rSCAN predicts that trivanadium tetrasulfide (space group P63/m) has a N(E) within ~0.4 eV of EF of 0.506 states/eV per atom. In experiments on GaAs (F-43m), the shear modulus is 46.6 GPa, the longitudinal speed of sound is 5150 m/s and the transverse speed of sound is 3.35 km/s (300 K). In experiments on GaAs (sphalerite, F-43m), the Poisson's ratio is 0.29. In experiments on GaAs (zincblende, F-43m), the Young's modulus is 120 GPa. GFN1-xTB (tight binding) gives GaAs (space group P63/mmc) a VRH shear modulus G of 15.81 GPa, an isotropic Young's modulus in the Voigt–Reuss–Hill (VRH) scheme of 43.89 GPa, an E − EZB of 256.0 meV per atom, a Poisson's ratio (Voigt–Reuss–Hill average) of 0.388, a longitudinal wave velocity of the polycrystalline aggregate of 3.771 km/s and a transverse acoustic velocity vT in polycrystalline form of 1.615 km/s. GFN1-xTB (tight binding) gives ReMo3S8 (space group P-6m2) (+1.6% biaxial strain in the (0001) plane) (remark: doubtful: it relaxed to a cell whose proportions differ from the given one's by over 8%) a volume per atom of 18 Å3/atom. DFT-PBEsol predicts that ScInO3 (space group P3m1) has a volume per atom of 12 Å3/atom. PBE+D3(BJ)+SOC predicts that Au7Ag (space group Pmmm) (+1.5% uniaxial strain along [001]) has a DOS at EF of 0.334 states/eV per atom. In the lab, KAlMo2O8 (P-3m1) at ambient pressure shows a = 5.545, c = 7.07 Å (X-ray diffraction) and a density of 3.4 g/cm³ (X-ray density). DFT-PBEsol gives potassium aluminum molybdate (space group P-3m1) (at 1.5 GPa) an a of 5.530 Å, a lattice constant c of 6.832 Å, a ρ of 3.542 g/cc, a ⟨dNN⟩ of 1.849 Å, a shortest bond length from Mo to its first coordination sphere of 1.728 Å and a d_max from Mo to its first coordination shell of 1.775 Å. DFT-PBE predicts that Cs2PtC2 (space group P-3m1) (remark: doubtful) has a directional harmonic mean hole mass ⟨1/mh*⟩⁻¹ of 0.382 m_e. PET-OMat-S (machine-learned potential) gives FeRuSr2O6 (space group P4/mmm) a volume per atom of 12 Å3/atom. DFT-PBE predicts that Li3PSeS3 (space group Aem2) has a volume per atom of 21 Å3/atom. PW91 predicts that ordered Ge0.4Si0.6C (space group P3m1) (remark: doubtful: it includes the strain energy of another functional's geometry) has an E_f of 0.0 eV per atom. DFT-r2SCAN gives GaNaSiO4 (space group I212121) (at 3 GPa) a volume per atom of 11 Å3/atom. DFT-PBEsol predicts that Sr2MgTeO6 (space group P4/mmm) (at 2 GPa) has a volume per atom of 13 Å3/atom. DFT-PBE gives NbMnCa2O6 (space group P4/mmm) a ρ of 4.424 g/cc, a ⟨dNN⟩ of 2.080 Å, an a of 3.950 Å, a lattice constant c of 7.796 Å and an average Mn-site bond length (6 nearest neighbors) of 1.960 Å. r²SCAN+rVV10 predicts that Pb3TeO6 (space group P21/m) (remark: doubtful) has a directional harmonic mean hole mass ⟨1/mh*⟩⁻¹ of 2.051 m_e. DFT-PBEsol predicts that KNa2SbI6 (space group P4/m) has a computed band-gap energy of 0.3 eV. DFT-PBE predicts that an isolated sheet of FeSbSe4 (remark: not the ground state) has a N(E) within ~0.2 eV of EF of 0.701 states/eV per atom, a near-EF spin polarization of -35.95 %, an average in-plane Young's modulus of the sheet of 32.86 N/m and a highest spin moment of any atom of 1.748 μ_B.